{"compound": "Bi2NiTi5", "space_group": "I4/mcm", "method": "DFT (LDA)", "volume per atom [Å^3/atom]": 17.0}
{"compound": "LuTl3O4", "space_group": "P3m1", "method": "HSE06+D3", "volume per atom [Å^3/atom]": 16.3}
{"compound": "Al2O2BrCl", "space_group": "Pmm2", "method": "DFT-r2SCAN", "volume per atom [Å^3/atom]": 16.2}
{"compound": "antiperovskite Lu3InN", "space_group": "Pm-3m", "method": "DFT-r2SCAN", "volume per atom [Å^3/atom]": 20.4, "measured": "volume 20.39 Å³/atom (diffraction)"}
{"compound": "Mo2LiO4", "space_group": "P-1", "method": "DFT-r2SCAN", "volume per atom [Å^3/atom]": 10.7}
{"compound": "AcAgSe2", "space_group": "R-3m", "method": "r²SCAN+rVV10", "volume per atom [Å^3/atom]": 27.1}
{"compound": "TlLiF4", "space_group": "I41/a", "method": "r²SCAN+U", "volume per atom [Å^3/atom]": 11.8}
{"compound": "CrMo4GeB2", "space_group": "I4/mcm", "method": "DFT-r2SCAN", "volume per atom [Å^3/atom]": 12.4}
{"compound": "Al4NiMgS8", "space_group": "R3m", "method": "DFT-r2SCAN", "volume per atom [Å^3/atom]": 18.2}
{"compound": "BiNdBa2O6", "space_group": "Fm-3m", "method": "DFT-PBE", "volume per atom [Å^3/atom]": 17.3}
{"compound": "CaSrI4", "space_group": "Imma", "method": "r²SCAN+rVV10", "volume per atom [Å^3/atom]": 44.2}
{"compound": "cryolite-type YNa3Cl6", "method": "DFT-r2SCAN", "volume per atom [Å^3/atom]": 25.0, "measured": "volume 25.23 Å³/atom (293 K, diffraction)"}
{"compound": "CrTl3BrCl4", "space_group": "C2/c", "method": "r²SCAN+U+rVV10", "volume per atom [Å^3/atom]": 27.4}
{"compound": "CoKRb2F6", "space_group": "Fm-3m", "method": "DFT-r2SCAN", "volume per atom [Å^3/atom]": 16.3}
{"compound": "Mn3RbO6", "space_group": "C2/m", "method": "r²SCAN+U", "volume per atom [Å^3/atom]": 14.9}
{"compound": "YCa3BN4", "space_group": "C2/m", "method": "DFT-r2SCAN", "volume per atom [Å^3/atom]": 14.7}